AgRhS2 [No. 160] by DD-PBE0 => theoretical minimum direct band gap 1.047 eV
Cu2ZnGeTe4 [No. 121], -4.5% strain along the [110] axis, no transverse cell relaxation by HSE06 => theoretical minimum direct band gap 0.484 eV, elastic strain energy 17.05 meV/atom, longitudinal stress in uniaxial tension (+) or compression (−) -4.676 GPa
BaCaS2 [R-3m], -0.8% biaxial strain in the (0001) plane by HSE06 => theoretical minimum direct band gap 3.546 eV, elastic strain energy 1.009 meV/atom, ⟨σ_∥⟩ (tension positive) -0.734 GPa
Mg2In2O5 [R3m], +1.5% uniaxial strain along [0001] by HSE06 => theoretical minimum direct band gap 3.129 eV
hexagonal diamond elemental silicon [No. 194], +3% biaxial strain in (10-10), no Poisson relaxation by PBEsol (remark: doubtful: the gap is so narrow that the bands may be crossed or inverted) => theoretical minimum direct band gap 0.800 eV; vs experiment: unstrained Si (Fd-3m): smallest direct gap 3.5 eV (approximate value)
BeCdSe2 [No. 8], biaxial ε_∥ = -0.75%, (010) plane by HSE06 => theoretical minimum direct band gap 2.567 eV
Ba2CuO2F [R-3m] by mBJ => theoretical minimum direct band gap 2.965 eV
Ga3NP2 [No. 25] by HISS => theoretical minimum direct band gap 0.651 eV
Y3Sc2In2N7 [No. 139] by HSE12s => theoretical minimum direct band gap 1.449 eV
rocksalt yttrium(III) nitride [No. 225], +1.5% strain applied along the [001] axis by rSCAN => theoretical minimum direct band gap 0.950 eV; vs experiment: unstrained YN (Fm-3m): smallest direct gap 1.45 eV (powder, optical absorption edge)
K2Mg3SiP4 [No. 21] by HSE06 => theoretical minimum direct band gap 2.480 eV
wurtzite MgSe [P63mc], +2% biaxial strain in the (0001) plane, other dimensions held by LDA => theoretical minimum direct band gap 2.110 eV; vs experiment: unstrained MgSe (zincblende, F-43m): band gap 4.0 eV